Compound & Symmetry & System & Functional & Remark & Result & experiment \\
\hline
Nb1 O6 Sr2 Ti1 & P4/mmm & - & LDA & - & volume per atom 12.1 Å^3/atom & - \\
Cd1 S1 Se1 Zn1 & Pmm2 & under biaxial strain of -3% in the (001) plane & LDA+U & - & strain energy 9.147 meV/atom; half-trace of the in-plane stress tensor (compression negative) -2.209 GPa & - \\
zincblende BP & - & - & PBEsol & - & volume per atom 11.5 Å^3/atom & volume = 11.77 Å³/atom (diffraction) \\
Co6 Ta1 W1 & P4/mmm & - & CHGNet 0.3.0 (machine-learned potential) & - & volume per atom 11.9 Å^3/atom & - \\
LiInSe2 & P-4m2 & - & LDA & - & lowest zone-center optical phonon frequency (negative if imaginary) 56.65 1/cm & - \\
In1 N3 Sc1 Y1 & P3m1 & - & PET-MAD-S 1.6 (machine-learned potential) & - & E$_{f}$ -1.37 eV atom⁻¹ & - \\
LiRh2As & Fm-3m & - & PBEsol & - & DOS within ~0.2 eV of E$_{F}$ 0.551 states/eV per atom; average Fermi velocity 2.883 10⁵ m/s & - \\
Bi1 Fe1 O3 & R3c & under biaxial strain of +1.5% in the (0001) plane & PBEsol & not the ground state & ε$_{zz}$ (z normal to the (0001) plane) -1.493 % & - \\
B2 CoTi & Pm$\bar{3}$m & - & PBE & - & mass density 6.671 g cm⁻³; average nearest-neighbor distance 2.585 angstrom; a-axis lattice constant 2.985 angstrom; average distance from the Ti site to its 8 nearest neighbors 2.585 angstrom & a = 2.994 Å (cubic) \\
Br4 Ca1 Cd1 & P2/m & uniaxial strain ∥ [001]: +3%, transverse dimensions constant & PBE+D3(BJ) & without LO-TO splitting & highest-frequency Γ mode without LO–TO splitting 222 1/cm & - \\
Ga7 In1 S4 Se4 & Cm & - & PET-OMAD-S+D3(BJ) (machine-learned potential) & - & volume per atom 22.2 Å^3/atom & - \\
ordered MoSe$_{1.5}$Te$_{0.5}$ & P3m1 & [0001] axis strained uniaxially by +0.75% & LDA & - & strain energy 0.223 meV/atom; axial stress under uniaxial loading (tensile positive) 0.451 GPa & - \\
Al1 Ca2 O6 Ta1 & P4/mmm & - & PBE & - & volume per atom 11.8 Å^3/atom & - \\
o-HfO$_{2}$ & Pca2$_{1}$ & - & PBEsol & - & structural energy difference relative to the P21/c form 19.81 meV/atom & - \\
Cu3 Pt1 Sn4 & P2/m & under biaxial strain of +2% in the (010) plane & PBE & - & maximum distance from Sn to its first-shell neighbors 2.792 angstrom; ε$_{zz}$ (z normal to the (010) plane) -2.317 % & - \\
cubic BaZrO$_{3}$ & - & at a pressure of 4 GPa & PBEsol & doubtful & lowest zone-center optical phonon frequency (negative if imaginary) 98.57 1/cm & - \\
Ag2Ni3Sn2 & Cm & -3% biaxial strain in the (010) plane & LAK & - & DOS within ~0.2 eV of E$_{F}$ 0.541 states/eV per atom & - \\
Zr2NbAl9 & C2/m & - & PBEsol & - & DOS within ~0.4 eV of E$_{F}$ 0.304 states/eV per atom & - \\
PbVCSn & Pmm2 & - & PBE & - & lowest zone-center optical phonon frequency (negative if imaginary) -32.44 1/cm & - \\
O6 Pb1 Sr1 Zr2 & P4/mmm & - & PET-OMat-S (machine-learned potential) & - & volume per atom 14.6 Å^3/atom & - \\
Al1 La2 O6 Sc1 & P4/mmm & at a pressure of 3 GPa & PBE & - & volume per atom 12.1 Å^3/atom & - \\
Ag2 As2 Sr1 & P4/nmm & - & PET-OMat-S (machine-learned potential) & - & lowest zone-center optical phonon frequency (negative if imaginary) 39.80 1/cm & - \\
InGaAlAs3 & P3m1 & -1.5% biaxial strain in the (0001) plane & PBE & - & ε$_{zz}$ (z normal to the (0001) plane) 0.686 % & - \\
ordered In$_{0.5}$Sc$_{0.5}$N & C2/m & - & PET-OMAD-S (machine-learned potential) & - & G$_{H}$ 108.0 GPa; polycrystalline Young's modulus (Hill) 270.2 GPa & - \\